First-principles data

Crystal & Symmetry & Case & Theory & Remark & Result & experiment \\
\hline
tetragonal Pd$_8$TeS & P$\bar{4}$, tetragonal & under +1.5% shear between [110] and [001] & HSE06 & - & electronic density of states near the Fermi level (within about 0.2 eV) 0.339 states/eV per atom; strain energy per atom 0.448 meV per atom; shearing stress 0.597 GPa & - \\
triclinic Cr$_3$Se$_4$ & P$\bar{1}$, triclinic & - & PET-OMat-S (machine-learned potential) & doubtful & atomic volume 20 Å³ per atom & - \\
YPdGa & P-62m & -2.4% biaxial strain in the (0001) plane, other dimensions held & r2SCAN & - & mean in-plane stress σ$_∥$ (positive = tensile) -6.306 GPa & - \\
rhombohedral La$_2$FeTe & R$\bar{3}$m, rhombohedral & - & HSE06 & - & K$_0$ 44 GPa & - \\
Ag8CuIn3 & P3m1 & - & r2SCAN & - & formation energy from the elements 0.1 eV per atom & - \\
Ba2Mg4CoPt & Amm2 & Amm2 order with 67% unlike pairs & PBEsol+DMFT & - & largest paramagnetic-state d-shell local moment at long times 0.709 Bohr magnetons; largest instantaneous d-shell magnetic moment 1.372 Bohr magnetons; quasiparticle mass enhancement 1.550 & - \\
EuCuSH & P4/nmm & - & PBEsol & - & atomic volume 15 Å³ per atom & - \\
rhombohedral Ti$_3$CrTe$_6$ & R$\bar{3}$, rhombohedral & - & PET-OMat-S (machine-learned potential) & - & softest optical mode frequency at q = 0 (negative if unstable) 65.30 cm^-1 & - \\
rhombohedral Cs$_2$SrSe$_2$O$_8$ & R$\bar{3}$m, rhombohedral & - & HSE06 & - & calculated band gap 6.1 eV & - \\
monoclinic MoAu$_3$Ni & C2/c, monoclinic & - & r2SCAN & - & formation energy from the elements 0.3 eV per atom & - \\
Ba3Sb2P & P-62m & - & MACE-MPA-0 (machine-learned potential) & - & atomic volume 40 Å³ per atom & - \\
rock-salt SnSe & Fm$\bar{3}$m, cubic & +1.5% biaxial strain parallel to (111) & PBEsol & - & unit-cell edge length a 5.975 Å; density 6.159 g/cm^3; average nearest-neighbor distance 2.988 Å; min. Se–1NN distance 2.988 Å; maximum first-shell Se–neighbour separation r$_{max}$ 2.988 Å; lattice strain perpendicular to the (111) planes -1.624 % & unstrained SnSe (cF8, Fm-3m): a = 6.02 Å; unstrained SnSe (Pnma): density = 6.18 g/cm³ (theoretical (fully dense) density) \\
hexagonal CaCuAs & P6$_3$/mmc, hexagonal & - & r2SCAN & - & unit-cell edge length a 4.162 Å; c-axis length 7.962 Å; density 4.965 g/cm^3; average nearest-neighbor distance 2.642 Å; minimum Cu–neighbor distance d$_{min}$ 2.403 Å & a = 4.184 Å (X-ray diffraction) \\
rhombohedral B$_7$PAs$_2$Sb$_4$ & R3m, rhombohedral & - & PET-OMAD-S (machine-learned potential) & - & isotropic shear modulus μ (Hill approximation) 82.27 GPa; Hill-averaged Young's modulus 199.4 GPa; elastic modulus C$_{11}$ 231.2 GPa; elastic modulus C$_{12}$ 60.48 GPa; elastic modulus C$_{13}$ 47.46 GPa; elastic modulus C$_{33}$ 266.2 GPa & - \\
rhombohedral In$_5$Ga$_2$As$_2$Sb$_5$ & R3m, rhombohedral & pressure: 2 GPa & PBEsol & - & atomic volume 30 Å³ per atom & - \\
orthorhombic NaSbO$_3$ & Cmcm, orthorhombic & under uniaxial strain of -1% in the [010] direction & SevenNet-l3i5 (machine-learned potential) & - & atomic volume 12 Å³ per atom & unstrained NaSbO3 (R-3): volume = 12.92 Å³/atom (diffraction) \\